Sr2P7I [P213], interstitial H by the study of a defect (r2SCAN, against HSE06's band edges) => defect formation energy at mid-gap under the most favorable growth conditions 1.43 eV, formation energy of H_i⁺ at the VBM 0.02 eV
SrSiP2 [I-42d], (110) surface plane by DFT (r2SCAN) => IP 4.33 eV
NdTm3S6 [P21/m], (10-3) surface plane by DFT (r2SCAN) => specific surface energy 0.80 J/m^2
Au3GaAl8 [Pm-3m], H_{i} defect by DFT (r2SCAN) => lattice volume expansion due to a single hydrogen interstitial 8.1 Å³, Δμ_tot of the cell upon incorporation of a single H atom 0.00 μ_B
Ta3WNi2N [Fd-3m] by DFT (r2SCAN) => net spin moment 0.00 μB/atom
BaHf2TiN4 [R-3m] by DFT (r2SCAN) => V/N 12.9 Å³ per atom
Ca6IrGa2 [P-62m], (10-10) surface plane by DFT (r2SCAN) => specific surface energy 0.65 J/m^2
Ti2NS2 [R-3m], (0001) surface by DFT (r2SCAN) => specific surface energy 0.05 J/m^2
WGeSi [P4/nmm] by DFT (r2SCAN) => computed bandgap 0.00 eV
Cs2Ge3Te4 [P-3] by r2SCAN+rVV10 => density ρ 4.67 g/cm3, E_compound − E_competing phases 121 meV atom⁻¹, cohesive energy per atom 3.08 eV atom⁻¹
niobium pentoxide [C2/c] by DFT (r2SCAN) => V/N 14.0 Å³ per atom [measured: Nb2O5 (I4/mmm): volume = 14.29 Å³/atom (diffraction)]
Rb2GdScO4 [Pc] by DFT (r2SCAN) => rigidity modulus 15 GPa, Young's modulus (Y) 40 GPa
SnTaS2 [R-3m], (0001) surface plane by r2SCAN+rVV10 => specific surface energy 0.21 J/m^2
Ni5Pt3O12 [R3c], (0001) surface plane, slab: large by DFT (r2SCAN) => NH3 adsorption energy using the regularized-restored SCAN (r²SCAN) functional -1.21 eV
LaBiO3 [C2/m], element: O, temperature: 1200, vacancies: 2 by PET-MAD corrected by r2SCAN+U, by classical dynamics => log₁₀ of the oxygen self-diffusion coefficient (or its upper limit) from molecular dynamics with a DFT-corrected interatomic potential at 1200 K with 2% of O sites vacant -5.33 cm²/s, log O-ion conductivity (or upper bound) at 1200 K with 2% O vacancies -0.04 log₁₀ of S/cm, activation energy for O diffusion with 2% O vacancies from MD with a DFT-corrected potential 0.51 eV
Ni3Pt3GeSi2 [P-62m] by DFT (r2SCAN) => density ρ 12.72 g/cm3, E_compound − E_competing phases 55 meV atom⁻¹, cohesive energy per atom 5.42 eV atom⁻¹, electronic density of states at the Fermi level N(EF) 0.22 per eV per atom